Calculated properties

Task: estimate the HSE12 result for WFe3Si2 [P4/mmm] (+1.5% uniaxial strain along [100]).
Answer: calculated band gap 0.00 eV

Task: estimate the r2SCAN meta-GGA result for ordered Mg0.5Zn0.5O [P4/nmm] (superlattice period 2 + 2).
Answer: calculated band gap 2.68 eV
As measured, Mg0.5Zn0.5O (alloy) has a band gap of 4.5 eV (film, metastable solid solution).

Task: estimate the r2SCAN meta-GGA result for CoFe2 [P-3m1] (+1.5% (0001) biaxial strain).
Answer: calculated band gap 0.00 eV

Q: What does HISS give for CdZnBa [C2/m] (using the BaZnIn cell parameters)?
A: The calculated band gap is 0.00 eV.

Task: estimate the HSE06 hybrid DFT result for ordered Mg0.5Cd0.5Te [Pmc21].
Answer: calculated band gap 2.36 eV

Task: estimate the LDA+U result for delafossite CuGaO2 [R-3m].
Answer: calculated band gap 1.26 eV
As measured, it has a band gap of 2.55 eV (powder, optical absorption).

Q: What does HSE06 hybrid DFT give for HfLi2Sr2Se5 [C2/m] (-0.5% (001) biaxial strain)?
A: The calculated band gap is 1.50 eV.

Task: estimate the HSE06+D3 result for HP1-SiS2 (pressure: 4 GPa).
Answer: calculated band gap 3.61 eV

Q: What does GLLB-SC give for ordered In0.25Al0.75N [P3m1] ((0001) biaxial strain, ε_∥ = +2.4%, ε_⊥ = 0)?
A: The calculated band gap is 2.71 eV.

Task: estimate the r²SCANh result for InN [F-43m] (-1.2% biaxial strain in the (001) plane).
Answer: calculated band gap 0.41 eV
Experimentally, unstrained InN (zincblende, F-43m) has a band gap of 0.61 eV (direct).

Task: estimate the PBEsol+DMFT result for Ta4Nb3 [P6/mmm].
Answer: calculated band gap 0.00 eV

Task: estimate the SCAN+rVV10 result for SrSbS2Cl [C2/m].
Answer: calculated band gap 1.58 eV

Q: What does r²SCAN+D3(BJ) give for YCaC4 [Cmmm] (+3% strain applied along the [001] axis)?
A: The calculated band gap is 0.00 eV.

Task: estimate the r2SCAN meta-GGA result for Ti3NbTa2C3 [P3m1].
Answer: calculated band gap 0.00 eV

Task: estimate the TPSS result for Al2WTi3 [P4/mmm].
Answer: calculated band gap 0.00 eV

Task: estimate the AM05 result for Cd2SrN2 [P-3m1] (using the SrCa2N2 cell parameters).
Answer: calculated band gap 0.00 eV

Q: What does HSE06 hybrid DFT give for IrRh2Pt [I-4m2]?
A: The calculated band gap is 0.00 eV.

Task: estimate the LDA (VWN) result for BeSe [P-3m1].
Answer: calculated band gap 2.80 eV
As measured, BeSe (adamantine, F-43m) has a band gap of 4.3 eV (300 K).

Q: What does r2SCAN meta-GGA give for Li2SiS3 [Imm2]?
A: The calculated band gap is 2.00 eV.

Q: What does HSE12 give for BiMgSbF12 [P1] (-1.5% (001) biaxial strain)?
A: The calculated band gap is 5.55 eV.

Q: What does HSE06 hybrid DFT give for Au2MgCaSi [I-4m2] (using the CaMgAu2Al cell parameters)?
A: The calculated band gap is 0.00 eV.

Task: estimate the HSE06 hybrid DFT result for In2O3 [P63/mmc] (pressure: 6 GPa).
Answer: calculated band gap 2.38 eV
In the lab, In2O3 (Ia-3) at ambient pressure shows a band gap of 2.61 eV (indirect).

Task: estimate the r2SCAN meta-GGA result for AuYOSe [P4/nmm].
Answer: calculated band gap 0.77 eV

Q: What does r2SCAN meta-GGA give for ordered GaAs0.75Sb0.25 [P-4m2] (using the In4As3Sb cell parameters)?
A: The calculated band gap is 0.00 eV.
Measurements on GaAs0.75Sb0.25 (alloy, F-43m) find a band gap of 1.08 eV (film, 300 K, photoemission).

Q: What does r2SCAN meta-GGA give for KBr2 [C2/m] (+3% biaxial strain in the (100) plane) (remark: doubtful: this method may have relaxed the cell to another structure than the given one)?
A: The calculated band gap is 2.47 eV.

Q: What does HSE06 hybrid DFT give for NiPd2Sc3 [P4/mmm] (under uniaxial strain of -3% in the [110] direction, other dimensions fixed)?
A: The calculated band gap is 0.00 eV.

Q: What does HSE06 hybrid DFT give for RuPSe [P21/c]?
A: The calculated band gap is 0.95 eV.

Task: estimate the HSE06 hybrid DFT result for Ca3AsFBr2 [P4/mmm].
Answer: calculated band gap 2.61 eV

Q: What does LDA (VWN) give for Nb3Ru [P4/mmm]?
A: The calculated band gap is 0.00 eV.

Task: estimate the r2SCAN meta-GGA result for GaKTe2 [I4/mcm].
Answer: calculated band gap 1.02 eV

Task: estimate the DFT (PBEsol) result for L12 ZrPt3 [Pm-3m] (+0.75% biaxial strain in the (001) plane).
Answer: calculated band gap 0.00 eV

Task: estimate the HSE06+D3(BJ) result for LiHgBr3 [C2/m] (+1% biaxial strain in the (001) plane, other dimensions held).
Answer: calculated band gap 3.03 eV